{"formula": "Bi14O20(SO4)", "sg": "Cm, #8", "case": "substitutional chromium impurity at the bismuth site (CrBi)", "xc": "the study of a defect (r2SCAN, against HSE06's band edges)", "defect's formation energy in mid-gap, under the growth that favours it [eV]": 1.04}
{"formula": "Li2SnTeO6", "sg": "Pnn2, #34", "measured": "volume 10.89 Å³/atom (diffraction)", "xc": "HSE06+D3", "volume [Å³ per atom]": 10.5}
{"formula": "Li3Ni4SbO8 (22-1)", "sg": "C2/m, #12", "xc": "r2SCAN+U", "remark": "may be polar", "surface energy [J/m²]": 1.67}
{"formula": "Sr-Cu-Sn compound Sr3Cu8Sn4", "sg": "P6_3mc, #186", "xc": "DFT-r2SCAN", "adsorption energy of F by r2SCAN [eV]": -2.843}
{"formula": "Zr2AlC MAX phase", "sg": "P63/mmc", "case": "(0001) surface", "xc": "DFT-r2SCAN", "remark": "on the Zr side of (0001), next to Zr", "energy of H2's fragments side by side in r2SCAN [eV]": -2.57}
{"formula": "zirconium iron germanide (Zr2Fe3Ge)", "sg": "P6_3/mmc, #194", "xc": "DFT-r2SCAN", "formation energy [eV per atom]": -0.39}
{"formula": "zirconium germanide (Zr2Ge)", "sg": "I4/mcm, #140", "xc": "DFT-r2SCAN", "formation energy [eV per atom]": -0.81}
{"formula": "Bi2GeO5", "sg": "Cmc21", "measured": "Bi2GeO5 (orthorhombic, Cmc21): optical gap 3.35 eV (powder, nanostructure, from absorption edge near 370 nm, nanosheet microflowers, UV-vis diffuse reflectance)", "xc": "DFT-HSE06", "calculated band gap [eV]": 3.72}
{"formula": "D023 HfAl3", "sg": "I4/mmm", "xc": "DFT-r2SCAN", "energy of the cheapest swap of two unlike atoms [eV]": 2.25}
{"formula": "Cu2GeTeS2 (001)", "sg": "Cc, #9", "xc": "DFT-r2SCAN", "remark": "may be polar", "surface energy [J/m²]": 0.39}
{"formula": "hafnium vanadium nitride (Hf4VN4)", "sg": "I4/m, #87", "case": "(100) surface", "xc": "DFT-r2SCAN", "surface energy [J/m²]": 2.05}
{"formula": "yttrium aluminum silicide (Y2Al3Si)", "sg": "R-3m, #166", "xc": "DFT-r2SCAN", "density [g/cm³]": 4.10, "energy above competing phases [meV/atom]": 53, "cohesive energy [eV/atom]": 4.52, "states at Fermi level [per eV per atom]": 0.30}
{"formula": "lanthanum iron oxide (La2FeO5)", "sg": "P2_1/c, #14", "case": "(10-2) surface", "xc": "DFT-r2SCAN", "adsorption energy of OH [eV]": 0.74}
{"formula": "Ta-Ru compound TaRu5", "sg": "P-62m, #189", "xc": "DFT (LDA)", "formation energy [eV per atom]": -0.09}
{"formula": "MgCdSn2P4", "sg": "I-4", "xc": "DFT-r2SCAN", "net magnetic moment [μB per atom]": 0.00}
{"formula": "SrSi2 (strontium disilicide)", "sg": "P-3m1, #164", "xc": "r2SCAN+rVV10", "elongation of the equilibrium shape": 1.23, "flatness of the equilibrium shape": 1, "share of the equilibrium shape on its main form of face [%]": 25, "mean surface energy of the equilibrium shape [J/m²]": 0.787, "formation energy of a 5 nm particle [eV per atom]": -0.296, "sphericity of the equilibrium shape": 0.95}
{"formula": "Ge2P2S6", "sg": "R-3, #148", "xc": "DFT-HSE06", "calculated band gap [eV]": 1.98}
{"formula": "niobium cobalt silicide (Nb4CoSi)", "sg": "P4/mcc, #124", "case": "(211) surface", "xc": "RPBE", "adsorption energy of H by RPBE [eV]": -0.89, "adsorption energy of N by RPBE [eV]": -2.24, "adsorption energy of H less that of N by RPBE [eV]": 1.35}
{"formula": "Cu3AsS4 (111)", "sg": "P-43m, #215", "xc": "DFT-r2SCAN", "remark": "on the Cu3As side of (111), O next to As, H to S", "barrier to splitting adsorbed H2O in r2SCAN [eV]": 1.15, "barrier to splitting gaseous H2O in r2SCAN [eV]": 0.88, "energy of H2O's fragments side by side in r2SCAN [eV]": 0.59, "transition-state energy for splitting H2O in r2SCAN [eV]": 0.885}
{"formula": "Hg2ZnSe3", "sg": "Cc", "case": "interstitial Al", "xc": "the study of a defect (r2SCAN+rVV10, against HSE06's band edges)", "defect's formation energy in mid-gap, under the growth that favours it [eV]": 0.59, "interstitial's formation energy in mid-gap, from its element [eV]": -1.24}
{"formula": "Ca-Rh-Sn compound CaRh2Sn", "sg": "Fm-3m, #225", "xc": "DFT-r2SCAN", "calculated band gap [eV]": 0.00}
{"formula": "calcium nickel boride (CaNi4B4)", "sg": "P4_2/n, #86", "xc": "DFT-r2SCAN", "shear modulus [GPa]": 80, "Young's modulus [GPa]": 211}
{"formula": "Y4Rh7As6", "sg": "Im-3m", "case": "(211) surface", "xc": "DFT-r2SCAN", "surface energy [J/m²]": 1.40}
{"formula": "stannite CZGS", "sg": "I-42m, #121", "measured": "band gap 2.25 eV (stannite, 300 K, direct)", "xc": "DFT-HSE06", "calculated least direct gap [eV]": 1.64}